Computed values

At the DFT-r2SCAN level, full-Heusler AlFeCo₂ ([111] axis strained uniaxially by -1.5%) shows a DOS within ~0.2 eV of EF of 0.265 states/eV per atom, a mean Fermi velocity ⟨vF⟩ of 6.266 10⁵ m/s, a spin polarization near EF of 40.90 %, a largest atomic spin magnetic moment of 2.940 Bohr magnetons, a strain energy per atom of 3.097 meV atom⁻¹ and a stress along the uniaxial loading direction (positive for tension) of -6.081 GPa. As measured, CoFe0.5Al0.5 (Pm-3m) has an ordered moment of 2.68 μB (film, 10 nm, for Fe, 300 K, XMCD sum rules). According to PET-OMat-S (machine-learned potential), rubidium cadmium chloride (space group P6₃/mmc) (ε_biax = -1.5% in the (101̄0) plane) (remark: without LO-TO splitting) has a highest Γ-point phonon frequency of 245 cm^-1.